Computed values

compound & space group & system & theory & V/N [A^3/atom] & experimental value \\
\hline
Sr$_{2}$HfSe$_{4}$ & Pbam & - & SevenNet-l3i5+D3(BJ) (machine-learned potential) & 28 & - \\
Hf2AlC MAX phase & P63/mmc & - & hybrid DFT (HSE06) & 17 & - \\
Hf$_{4}$CuGa & I422 & - & hybrid DFT (HSE06) & 19 & - \\
TlCoCl$_{3}$ & P6$_{3}$/mmc & (10$\bar{1}$0)-plane biaxial strain: -0.8% & hybrid DFT (HSE06) & 26 & - \\
TaTiSi & I4/mmm & - & r2SCAN-L & 16 & - \\
low quartz (SiO$_{2}$) & - & - & PET-OMAD-S (machine-learned potential) & 13 & volume = 12.56 Å³/atom (diffraction) \\
Ba$_{3}$SiO$_{5}$ & I4/mcm & - & MACE-MPA-0 (machine-learned potential) & 17 & volume = 16.62 Å³/atom (diffraction) \\
In$_{4}$Al$_{2}$AsSb$_{5}$ & P3m1 & (0001)-plane biaxial strain: +1% & PET-OMat-S (machine-learned potential) & 34 & - \\
HgZn$_{2}$S$_{3}$ & R3m & - & AM05+U & 21 & - \\
Sn$_{3}$GeO$_{8}$ & P$\bar{4}$m2 & (110)-plane biaxial strain: -2% & PET-OMat-S+D3(BJ) (machine-learned potential) & 13 & - \\
Hf$_{3}$TiO$_{8}$ & C2/m & (001)-plane biaxial strain: -0.8% & DFT (r2SCAN) & 12 & - \\
La$_{2}$Pb$_{2}$S$_{3}$OCl$_{2}$ & Pm & - & DFT (PBEsol) & 29 & - \\
RhAsSe & Pca2$_{1}$ & - & PET-MAD-S 1.6 (machine-learned potential) & 18 & - \\
ScIn4GaN6 & C2/m & - & DFT (r2SCAN) & 12 & - \\
NaHfS2 & R-3m & - & PET-MAD-S 1.6 (machine-learned potential) & 19 & - \\
V$_{2}$MoCr & F$\bar{4}$3m & (001)-plane biaxial strain: +1.5% & DFT (LDA) & 13 & - \\